Computed values

tetragonal AlTi3 (space group I4/mmm) / r2SCAN / bulk modulus B_0: 111 GPa; vs experiment: AlTi3 (P63/mmc): bulk modulus = 113 GPa